Calculations on O3SrTi in Amm2 with PBEsol (remark: without LO-TO splitting) yield a highest optical phonon frequency at Γ of 544 cm-1. In the lab, O3SrTi (cubic perovskite, Pm-3m) shows a highest zone-centre phonon of 546 cm⁻¹ (earlier experimental reports).
With r2SCAN, we obtain for anatase-type O2Sn (under biaxial strain of +2.4% in the (001) plane) (remark: without LO-TO splitting) a highest optical phonon frequency at Γ of 686 cm-1. Experimentally, unstrained O2Sn (P42/mnm) has a highest zone-centre phonon of 781 cm⁻¹ (Raman).